DFT results

We ran MACE-MPA-0 (machine-learned potential) on La5YO9 (P3m1) and found that its cell volume per atom is 16.1 Å³ per atom.
We ran WC on scandium(III) nitride (ScN) (Fm-3m, #225) (with the lattice vectors of InN) (remark: doubtful: the gap is so narrow that the bands may be crossed or inverted) and found that its calculated Eg (direct) is 1.001 eV. In experiments on unstrained ScN (rock-salt, Fm-3m), the smallest direct gap is 2.1 eV.
We ran PBEsol on CsAgO (I4/mmm) (+0.75% uniaxial strain along [100]) and found that its cell parameter along the c axis is 6.137 Å, its mass density is 5.390 g/cc, its mean nearest-neighbor separation is 2.341 Å, its minimum first-shell distance around Cs is 2.950 Å, its distance from Cs to its farthest first-shell neighbor is 3.077 Å and its average transverse strain is -0.223 %. When unstrained CsAgO (I4/mmm) is measured, a = 10.243, c = 6.168 Å. When unstrained CsAgO (KAgO type, I-4) is measured, the density is 5.26 g/cm³ (X-ray density).
We ran PBEsol on Ga4InN5 (R-3m) (-1% biaxial strain in the (0001) plane) and found that its lattice constant a is 3.014 Å, its cell parameter along the c axis is 37.58 Å, its mass density is 7.813 g/cc, its mean nearest-neighbor separation is 2.127 Å, its minimum first-shell distance around N is 2.101 Å and its distance from N to its farthest first-shell neighbor is 2.261 Å.
We ran PBEsol on Zr3Mo2N5 (R-3m, #166) (pressurized to 4 GPa) and found that its D(E) averaged from about 0.2 eV below to about 0.2 eV above EF is 0.482 states/eV per atom.
When YSc2InN4 (P4mm, #99) ((001) in-plane biaxial strain of -0.75%) is calculated with PET-MAD-S 1.6 (machine-learned potential) (remark: without LO-TO splitting), the ω_max(Γ) is 599 cm^-1.
We ran PBE on MoOS (P4/nmm, #129) (with the lattice vectors of ZrOS) and found that its mean nearest-neighbor separation is 2.389 Å and its Mo-site bond length averaged over the 4 nearest neighbours is 2.189 Å.
We ran LDA on Al2NP (Ima2, #46) (remark: doubtful: it includes the strain energy of another functional's geometry) and found that its E_f is -0.83 eV per atom.
When PtCoAl (P3m1) is calculated with PBE, the ħω_p,c is 3.204 eV, the orientation-averaged ρλ product is 9.616 10⁻¹⁶ Ω m² and the ρλ perpendicular to the c-axis is 7.479 10⁻¹⁶ Ω m².
We ran PET-OMat-S (machine-learned potential) on Ag2NiGeTe4 (I-42m, #121) and found that its cell volume per atom is 24.8 Å³ per atom.
We ran LDA on PbBeS2 (R3m, #160) and found that its E_f is -0.62 eV per atom.
When Ba3ZrTi2O9 (P4mm) (-2.4% biaxial strain in the (001) plane) is calculated with PBEsol, the lattice constant a is 3.967 Å, the cell parameter along the c axis is 12.62 Å, the mass density is 6.210 g/cc, the mean nearest-neighbor separation is 2.109 Å, the minimum first-shell distance around Ba is 2.743 Å and the distance from Ba to its farthest first-shell neighbor is 3.196 Å.